First-principles data

Zr2Se3S3 (Pm); PBE+D3(BJ) (remark: doubtful: the gap is so narrow that the bands may be inverted); hole effective mass (harmonic mean over directions): 0.356 m0
WMoTe2S2, sheet; PET-OMat-S (machine-learned potential); E_mix (reference: WMoTe4 and WMoS4 sheets of the same type): -84.85 meV per atom
ZrSnSe4 (Imma), (110) surface, 8.2 Å film; MS2; electron affinity: 5.5 eV
SbVC2 (R3m); DFT (PBE); cell length a: 3.299 Å; lattice constant c: 23.76 Å
Cs2SiCl3F3 (Fmm2); DFT (LDA); hole effective mass (harmonic mean over directions): 1.136 m0
beta-Ti3Au (Pm-3n), Zn substituting for Au, 1 in 8; DFT (PBEsol); ΔE_sub: 1.1 eV
K4HfCS6 (Imm2); SevenNet-l3i5 (machine-learned potential); volume per atom: 29 Å³/atom
RuCo5 (001) (P2/m), slab thickness = 18.6 Å; DFT (r2SCAN); near-Fermi-level density of states (DOS, window half-width ≈ 0.2 eV): 0.791 states/eV per atom; near-E_F spin polarization: -40.31 %; largest single-site spin moment (m_max): 1.995 μ_B
ordered ZrSnS2Te1.5Se0.5, two-dimensional (2D) nanosheet; MACE-MPA-0 (machine-learned potential); E_mix (reference: ZrSnS2Se2 and ZrSnS2Te2 sheets of the same type): 2.037 meV per atom
CaTiO3 (Imma); DFT (PBE); volume per atom: 11 Å³/atom; vs experiment: CaTiO3 (Pnma): volume 11.18 Å³/atom (298 K, diffraction)
ordered PdSbTe0.75Se0.25 (R3); DFT (PBEsol); formation energy from the elements: -0.4 eV atom⁻¹
VIr3 (I4/mmm), Cu substitutional on Ir (Cu_Ir) (site 2 of 2), 1/24 substitution; PET-MAD-S 1.6 (machine-learned potential); ΔE_sub: 0.6 eV
BiRuO3 (R3c); DFT (r2SCAN); cell length a: 5.748 Å; lattice constant c: 12.73 Å; ρ_calc: 9.796 g cm⁻³; average distance from each atom to its closest neighbor: 2.114 Å; mean nearest-neighbour (NN) distance of bismuth for a coordination number of 6: 2.390 Å
ZrO2 (Pca21), N substitutional on O (N_O) (3-fold site), 1/16 substitution; DFT (r2SCAN); total spin moment per cell: 1 μ_B
Ta2PdSe6, two-dimensional (2D) nanosheet; optB88-vdW; work function φ: 5.2 eV
TaNbWS6 (Cm), sheet, 1 layer; optB88-vdW (remark: doubtful: the gap is so narrow that the bands may be crossed or inverted); calculated band gap: 0.1 eV
tetragonal HfO2 (100), slab thickness = 5.3 Å; HSE06@PBE; calculated band gap: 4.2 eV; vs experiment: bulk HfO2 (phase not stated): band gap 5.8 eV (approximate)
PdNiGeSi (100) (Pmn21), slab thickness = 3.4 Å; DFT (PBE); work function φ: 4.5 eV
Al2GaP2As (11-20) (P3m1), slab thickness = 7.8 Å; PBEsol+D3(BJ); calculated direct band gap: 1.387 eV
beta-Ge3N4; DFT (PBE); cell length a: 8.122 Å; lattice constant c: 3.111 Å; ρ_calc: 5.118 g cm⁻³; average distance from each atom to its closest neighbor: 1.852 Å; minimum interatomic distance: 1.850 Å; vs experiment: a = 8.028, c = 3.077 Å (β); Ge3N4 (phase not stated): density 5.2 g/cm³
stishovite (SiO2) (P42/mnm), neutral O vacancy, 24-atom cell; PBE+D3; calculated largest energy gap near the Fermi level: 3.688 eV; calculated energy of the lowest unoccupied state relative to the highest occupied state: 3.688 eV; vs experiment: undoped SiO2 (P42/mnm): optical gap 8.75 eV (single crystal, 290 K, optical absorption threshold)
Pd (Fm-3m), (111) surface, 11.2 Å film; DFT (PBEsol); near-Fermi-level density of states (DOS, window half-width ≈ 0.2 eV): 2.216 states/eV per atom
TiTaSi4 (110) (F222), slab thickness = 6.3 Å; PET-OMat-S (machine-learned potential); specific surface energy: 2.3 J/m2
Al2SiO5 (Cmcm); DFT (PBEsol); cell length a: 3.550 Å; b-axis lattice constant: 9.214 Å; lattice constant c: 9.099 Å; ρ_calc: 3.616 g cm⁻³; average distance from each atom to its closest neighbor: 1.783 Å; minimum interatomic distance: 1.696 Å; vs experiment: Al2SiO5 (andalusite, Pnnm): density 3.15 g/cm³